Zr4ZnSi (P4/mcc) by r2SCAN meta-GGA -> bulk modulus B_0 116 GPa
Zr4HfN5 (R-3m) by DFT (PBEsol) -> bulk modulus B_0 269 GPa
InZr2Sc (P4/mmm) by r2SCAN meta-GGA -> bulk modulus B_0 85 GPa
Cd2Hg2MgTe5 (I-4m2) by r2SCAN meta-GGA -> bulk modulus B_0 40 GPa
Ta2C (P-31m) by r2SCAN meta-GGA -> bulk modulus B_0 283 GPa
gallium(III) telluride (Ga2Te3) (Cc) by DFT (PBEsol) -> bulk modulus B_0 28 GPa
Cd4SeS3 (R3m) by r2SCAN meta-GGA -> bulk modulus B_0 58 GPa
perovskite strontium hafnium sulfide (Pnma) by r2SCAN meta-GGA -> bulk modulus B_0 79 GPa
CdV2O10P2 (Fdd2) by r²SCAN+U -> bulk modulus B_0 131 GPa
Sr3Bi2O (Cmcm) by r2SCAN meta-GGA -> bulk modulus B_0 37 GPa
CuLu3GeSe7 (P63) by r²SCAN+rVV10 -> bulk modulus B_0 62 GPa
W2CuLi2O8 (P-1) by r²SCAN+U -> bulk modulus B_0 92 GPa
V4Mn5O12 (C2/c) by r²SCAN+U -> bulk modulus B_0 161 GPa
CoMgY4 (F-43m) by r2SCAN meta-GGA -> bulk modulus B_0 45 GPa
GaInZnTe4 (I-4) by r2SCAN meta-GGA -> bulk modulus B_0 32 GPa
orthoenstatite-type magnesium metagermanate by DFT-LDA -> bulk modulus B_0 124 GPa; vs expt.: MgGeO3 (ilmenite, R-3): bulk modulus 195 GPa